First-principles data

crystal, space group, case, functional, remark, result, measured
Mg7GaV8O16 (magnesium gallium vanadium oxide), P-1, -, DFT (r2SCAN), -, volume 9.8 Å^3/atom, -
Bi25GaO39 (bismuth gallium oxide), P1, -, hybrid DFT (HSE06), -, volume 16.8 Å^3/atom, -
ZnZr6N4 (zinc zirconium nitride), Cmcm, -, r2SCAN+rVV10, -, net magnetic moment μ 0.00 μB per atom, -
CrSnSe3, R-3, -, hybrid DFT (HSE06), -, calculated minimum direct band gap 1.42 eV, -
BaSrSiS4, P21/m, -, DFT (r2SCAN), -, net magnetic moment μ 0.00 μB per atom, -
α-zirconium(21-30) surface, -, -, DFT (r2SCAN), -, WF 3.30 eV, Zr (P63/mmc): work function 3.93 eV (mean of literature values)
stillwellite-type LBGO, P31, -, TASK, -, calculated TASK lowest direct band gap minus fundamental band gap 0.02 eV, -
double perovskite strontium iron niobate, I4/m, -, "r2SCAN+U (on a learned potential's structures, which DFT didn't relax again where its forces were small, with any size correction from that potential's own relaxations)", here with no correction for the supercell's size, 3D O vacancy migration barrier 0.77 eV, -
intermetallic NiIr3, I4/mmm, dilute limit of Yb doping, DFT (r2SCAN), -, ΔH_sol(Yb) -0.05 eV; Yb dissolution enthalpy under solute-saturated conditions 2.13 eV; change in crystal volume on incorporating a single ytterbium impurity 7.4 Å³, -
KAg2BiS3 (potassium silver bismuth sulfide), P-1, (010) face, r2SCAN+rVV10, -, IP 4.14 eV, -
HgCdTeS, I212121, -, r2SCAN+rVV10, -, B0 51 GPa, -
magnesium ditantalate (MgTa2O6), P42/mnm, -, r2SCAN+rVV10, -, B0 200 GPa, "bulk modulus 205.8 GPa (powder, high-pressure synchrotron X-ray diffraction)"
anti-K2NiF4-type Sr4P2O, -, -, DD-r2SCANH with spin-orbit coupling, -, offset of the lowest direct gap above the band gap computed with DD-r²SCANH 0.06 eV, -
chalcopyrite-type NaPN2(001) surface, -, -, r2SCAN+rVV10, -, γ_surf 2.07 J m-2, -
NASICON-type KZr2(AsO4)3, -, -, r2SCAN+rVV10, -, ΔHf -2.31 eV/atom, -
antifluorite dilithium selenide(111) surface, Fm-3m, -, r2SCAN+rVV10, -, γ_surf 0.42 J m-2, -
Eu3Ge5, P-62m, (10-10) surface, DFT (r2SCAN), "on the EuGe side of (10−10), N next to Eu, H to Eu and Ge", "ΔE‡_diss(NH3*, r²SCAN) 0.91 eV; transition-state (TS) energy for NH3 splitting at the r2SCAN level -0.093 eV", -
intermetallic Nb11W5, Pm-3m, -, DFT (r2SCAN), -, G 39 GPa; Young's modulus of elasticity 110 GPa, -
Nb5Se4 (niobium selenide), I4/m, -, r2SCAN+rVV10, -, volume 18.7 Å^3/atom, -
zincochromite (zinc chromite), -, (100) face, DFT (r2SCAN), may be polar, γ_surf 1.97 J m-2, -
Zr4Cd2N (zirconium cadmium nitride), Fd-3m, (111) face, r2SCAN+rVV10, -, γ_surf 1.78 J m-2, -
Cu2MoBr6 (copper molybdenum bromide), R-3, -, r2SCAN+D4, -, maximum local moment m_max 1.82 μ_B; spontaneous magnetization 0.10 T; Fermi-level spin polarization magnitude 100 %; ferromagnetic stabilization energy relative to the lowest competing magnetic order 12 meV per magnetic atom, -
SrCu2GeS4, P3221, -, r2SCAN+rVV10, -, ΔHf -0.95 eV/atom, -
Ra3Ir2O9 (radium iridium oxide), R-3c, -, DFT (r2SCAN), -, B0 72 GPa, -
Tm2TiO5, Pnma, -, DFT-PBEsol, -, f-electron excitation energy to the unoccupied bands in the Hubbard-I approximation 6.4 eV, -
actinium (Ac), P63/mmc, no spin, DFT (r2SCAN), -, calculated density 8.13 g/cm^3; E_coh 3.52 eV/atom; N(EF) 2.047 per eV per atom, "Ac (Fm-3m): cohesive energy 4.25 eV per atom; Ac (fcc, Fm-3m): density 10 g/cm³ (293 K)"
Hf3NiC (hafnium nickel carbide), Cmcm, -, DFT (r2SCAN), -, B0 167 GPa, -
CuGa3As2Te2, Fmm2, -, HSE06+D3, -, calculated band-gap energy 1.20 eV, -
Pt2PdSi (platinum palladium silicide), Cmcm, (021) face, DFT (r2SCAN), -, WF 5.08 eV, -
Fe2GeSi, P4/mmm, interstitial N, DFT (r2SCAN), -, binding energy of a single interstitial N atom -1.09 eV; relaxation volume of one N interstitial 13.3 Å³; M_tot(host cell + one N atom) − M_tot(host cell) 3.52 μ_B, -
LiGe3SbTe5(11-20) surface, R3m, -, DFT (r2SCAN), -, γ_surf 0.33 J m-2, -
cubic barium zirconium oxide, Pm-3m, interstitial hydrogen (H(i)), "r2SCAN, against HSE06's band edges", -, "donor level below the CBM 0.79 eV; acceptor level above the VBM 3.89 eV; min(ET − EV, EC − ET) for the deepest defect level 0.79 eV; E_f(H_i⁺) at the VBM referenced to H2(g) -1.44 eV", -